Calculated properties

crystal & space group & system & theory & remark & result & measured \\
\hline
AgSi2Bi2As & Cc & - & r2SCAN+rVV10 & - & mean density of states in a window of roughly ±0.4 eV centred on EF 0.220 states/eV per atom & - \\
tetragonal Co2PtNiSi2 & No. 115 & - & PBEsol & - & wavenumber of the lowest-lying optical phonon at the Brillouin zone centre (negative if imaginary) 134.7 cm^-1 & - \\
triclinic C20H17N3O3 & No. 1 & pressure: 1.5 GPa & r2SCAN+D3(BJ) & - & cell volume per atom 8.6 Å3/atom & C20H17N3O3 (P1) at ambient pressure: volume = 10.45 Å³/atom (293 K, diffraction) \\
hexagonal MoP2 & No. 191 & - & r2SCAN & - & mass per unit volume 6.321 g/cm^3; average distance from each atom to its closest neighbor 2.482 Å; lattice parameter a 4.061 Å; length of lattice vector c 2.904 Å; P-site bond length averaged over the 3 nearest neighbours 2.345 Å & - \\
orthorhombic Ti3Co5 & No. 65 & - & LDA & doubtful: it includes the strain energy of another functional's geometry & E_form -0.44 eV atom⁻¹ & - \\
hexagonal AlB2N3 & No. 176 & - & HSE06 & - & electron band mass 0.42 m0 & - \\
CuCo2Sn2 & Pmma & +0.8% biaxial strain in the (100) plane & PBEsol & - & longest Sn–neighbour distance in the first coordination sphere 2.794 Å; relative change in the (100) interplanar spacing -0.531 % & - \\
tetragonal Ti2SiGeO8 & No. 119 & - & PBEsol & - & electron band mass 3.83 m0 & - \\
Nb5Se4 & I4/m & - & GFN1-xTB (tight binding) & - & computed band gap 0.00 eV & band gap = 0 eV (a metal, no gap) \\
Sr2Ag3GaSn4 & P-4m2 & - & r2SCAN & doubtful & mean density of states in a window of roughly ±0.2 eV centred on EF 0.376 states/eV per atom & - \\
monoclinic Cd3BeS2Te2 & No. 6 & - & PBEsol & - & harmonic average of the effective mass of holes over crystal directions 0.226 m0 & - \\
rhombohedral TiWS3Se & No. 160 & - & rVV10 & - & bulk modulus B0 52 GPa & - \\
orthorhombic ScHfNO2 & No. 24 & (001) biaxial strain, ε = +2% & PBEsol & - & electron band mass 0.64 m0 & - \\
CeNi3B2 & P6/mmm & - & PBEsol & - & cell volume per atom 11.1 Å3/atom & - \\
monoclinic Si2SnGe & No. 12 & - & BLYP & - & average Fermi velocity 8.336 10⁵ m/s & - \\
orthorhombic MgRh4Al3 & No. 65 & (001) biaxial strain, ε = +1.5% & MS-PBEl & - & mean density of states in a window of roughly ±0.2 eV centred on EF 0.178 states/eV per atom & - \\
monoclinic C6H11Cl3O2 & No. 14 & - & HSE06+D3 & - & computed band gap 7.24 eV & - \\
tetragonal HfNi4Zn2Ge & No. 123 & - & vdW-DF3-opt1 & - & mean density of states in a window of roughly ±0.2 eV centred on EF 0.561 states/eV per atom & - \\
orthorhombic SrCaAu2In8 & No. 25 & - & PBEsol & - & cell volume per atom 25.0 Å3/atom & - \\
tetragonal SrCu2O4 & No. 88 & shear strain of +1.2% between the [110] and [001] directions & PBEsol & doubtful: two programs disagree under PBEsol & electron band mass 7.36 m0 & - \\
cubic Ba2SrScO6 & No. 225 & pressure: 6 GPa & OFR2 & - & computed band gap 0.00 eV & - \\
hexagonal Ta4AuHgC2 & No. 187 & in the unit cell of Hf4AuHgC2 & r2SCAN & - & mean density of states in a window of roughly ±0.2 eV centred on EF 0.365 states/eV per atom & - \\
orthorhombic LuTiNO2 & No. 74 & - & MACE-MPA-0 (machine-learned potential) & without LO-TO splitting & top zone-centre optical mode 724 cm^-1 & - \\
tetragonal Fe2CoAlC & No. 123 & pressure: 3 GPa & rev-vdW-DF2+SOC & - & computed band gap 0.00 eV & - \\